First-principles data

Within GGA-PBEsol, monoclinic Ca6 Li1 N3 Na2 Se3 (space group C2/m, no. 12) (biaxially strained by -1.5% in the (100) plane) is found to have a volume of 19.0 Å³ per atom.
Within GGA-PBEsol, Ir2CuAl (space group P4/mmm) is found to have a volume of 13.0 Å³ per atom.
Within GGA-PBEsol, orthorhombic F3 Ga1 H3 N1 (space group Aem2, no. 39) (biaxially strained by +0.75% in the (010) plane) is found to have a volume of 9.1 Å³ per atom. In experiments on unstrained F3 Ga1 H3 N1 (Aem2), the volume is 9.14 Å³/atom (diffraction).
SbInF6 (space group R-3) was studied in DFT-LDA (remark: doubtful: it relaxed to a cell whose proportions differ from the given one's by over 8%), where its volume equals 13.8 Å³ per atom.